Computed values

Within PBE, InCu2Sb (space group P-6m2) is found to have an electronic density of states near the Fermi level (within about 0.2 eV) of 0.321 states/eV per atom, an average band velocity magnitude at E_F of 9.726 10⁵ m/s, a direction-averaged Drude plasma frequency of 6.884 eV, a free-carrier plasma energy in the ab plane of 7.328 eV, a Drude plasma energy ħω_p along the c axis of 5.896 eV and a directionally averaged resistivity–mean free path product of 11.05 10⁻¹⁶ Ω m². Within MACE-MPA-0 (machine-learned potential), HfZrGe2O8 (space group P2) (remark: without LO-TO splitting) is found to have an ω_max(Γ) of 782 1/cm. Co₂PdNi (space group Cmmm) was studied in revTPSS, where its net magnetic moment μ equals 1.16 μB per atom. Within PBE, SnSi₄C₅ (space group P3m1) ((0001) in-plane biaxial strain of -3.6%) (remark: without LO-TO splitting) is found to have an ω_max(Γ) of 943 1/cm. Within PBE, Al₂CS (space group R3̄m) (+1% [11̄00] uniaxial strain) is found to have a volume per atom of 12.3 Å³ per atom. Within rev-vdW-DF2, HfTa₂NbO₈ (space group Imm2) (-3% strain along the [010] axis, no transverse cell relaxation) is found to have an electronic density of states near the Fermi level (within about 0.4 eV) of 0.346 states/eV per atom. Within PBE, KFeSSe (space group Cc) (remark: not the ground state) is found to have a volume per atom of 26.2 Å³ per atom. Within LDA, Ni (space group I4/mmm) is found to have a Debye temperature from elastic wave velocities of 505.2 K. Experiment gives Ni (face-centered cubic, Fm-3m) a Debye temperature of 450 K (calorimetric, low-temperature specific heat). Sr₂LaTaAs₄ (space group C2/m) was studied in PET-MAD-S 1.6 (machine-learned potential), where its volume per atom equals 26.3 Å³ per atom. TlMnF₄ (space group P4̄3m) was studied in PBEsol, where its volume per atom equals 21.1 Å³ per atom. Within PBEsol, Ag₂CuAl (space group P4/mmm) (at 16 GPa) is found to have a volume per atom of 13.5 Å³ per atom. Sc₂O₃ (space group R3̄) (at 4 GPa) was studied in r2SCAN, where its volume per atom equals 12.1 Å³ per atom. In the lab, Sc2O3 (Ia-3) at ambient pressure shows a volume of 11.89 Å³/atom (296 K, diffraction). B2 TmMg was studied in RPBE, where its net magnetic moment μ equals 0.79 μB per atom. Within PBE, CsKTeCl₆ (space group F4̄3m) (+1% [110] uniaxial strain) (remark: doubtful) is found to have an effective mass of electrons of 0.68 m0. Within PBE, Ho2MnGe3 (space group P6/mmm) is found to have a lattice constant a of 8.426 Å and a lattice constant c of 3.919 Å. NbTaC₂ (space group R3̄m) was studied in SevenNet-0 (machine-learned potential), where its volume per atom equals 11.4 Å³ per atom. SnSiO₄ (space group F4̄3m) was studied in WC (remark: doubtful), where its hole effective mass (harmonic mean over directions) equals 2.109 m0. tetragonal GeO₂ ((001) in-plane biaxial strain of -1%) was studied in revTPSS, where its strain energy per atom equals 6.166 meV/atom and its average in-plane stress (σ_xx + σ_yy)/2 (tensile > 0) equals -4.142 GPa. Within PBE+D3(BJ), CdZn₄O₅ (space group R3m) (lattice parameters set to MgZn₄O₅ values) is found to have a theoretical minimum direct energy gap of 0.181 eV. Nb4CN3 (space group R-3m) (+3% shear strain between [0001] and [1-100]) was studied in PBEsol, where its electronic density of states near the Fermi level (within about 0.2 eV) equals 0.418 states/eV per atom, its strain energy per atom equals 6.095 meV/atom and its shear stress equals 5.936 GPa. BaSrTi₂O₆ (space group Fm3̄m) ((001) in-plane biaxial strain of +4.5%) was studied in rigid-ion Morse (force field), where its volume per atom equals 13.1 Å³ per atom. Within LDA, HgMg₃S₂Se₂ (space group P3m1) ((112̄0) in-plane biaxial strain of -1%) is found to have a strain energy per atom of 1.048 meV/atom and an average in-plane stress (σ_xx + σ_yy)/2 (tensile > 0) of -0.664 GPa. Within PET-OMat-S+D3(BJ) (machine-learned potential), GaAl4P5 (space group Imm2) (+1% uniaxial strain along [010]) is found to have a volume per atom of 20.3 Å³ per atom. TiMn2 (space group P63/mmc) (+2.4% biaxial strain in the (0001) plane) was studied in r2SCAN, where its electronic density of states near the Fermi level (within about 0.4 eV) equals 0.655 states/eV per atom, its spin polarization around the Fermi energy equals -26.54 %, its highest spin moment of any atom equals 3.473 Bohr magnetons, its strain energy per atom equals 14.90 meV/atom and its average in-plane stress (σ_xx + σ_yy)/2 (tensile > 0) equals 4.826 GPa. TiMoS₄ (space group P6̄m2) ((0001) in-plane biaxial strain of +3%) was studied in r2SCAN+D3(BJ), where its lattice constant a equals 3.341 Å, its lattice constant c equals 12.01 Å, its density equals 3.894 g/cm3, its average nearest-neighbor distance equals 2.441 Å, its shortest Ti–X distance (X in the first shell) equals 2.438 Å and its longest Ti bond length in the first coordination shell equals 2.438 Å. Ge₃Si₅ (space group Cmm2) was studied in PBE0@PBE, where its theoretical E_g equals 1.49 eV. Ca₃LaTaAl₃O₁₂ (space group Amm2) (lattice parameters set to Sr₃LaTaAl₃O₁₂ values) was studied in r2SCAN, where its electronic density of states near the Fermi level (within about 0.4 eV) equals 0.244 states/eV per atom. Co₂HfGa₂ (space group I4/mmm) (-1% [001] uniaxial strain) was studied in SevenNet-l3i5 (machine-learned potential), where its volume per atom equals 14.6 Å³ per atom. InAl₃As₄ (space group Amm2) (-1.5% equibiaxial strain in (010), other strain components zero) was studied in PBE0@PBE, where its theoretical minimum direct energy gap equals 2.500 eV. Within PBEsol, Sr₂SnS₄ (space group Ama2) ((010) in-plane biaxial strain of +2.4%) is found to have a hole effective mass (harmonic mean over directions) of 0.775 m0, a strain energy per atom of 7.207 meV/atom and an average in-plane stress (σ_xx + σ_yy)/2 (tensile > 0) of 1.818 GPa. chalcopyrite ZnSnP2 (space group I-42d) (+2.4% biaxial strain in the (100) plane, other dimensions held) was studied in PBEsol, where its average nearest-neighbor distance equals 2.442 Å, its shortest Sn–X distance (X in the first shell) equals 2.552 Å and its longest Sn bond length in the first coordination shell equals 2.553 Å. Within SevenNet-l3i5 (machine-learned potential), In₃Sb₂As (space group C222) is found to have a volume per atom of 34.2 Å³ per atom.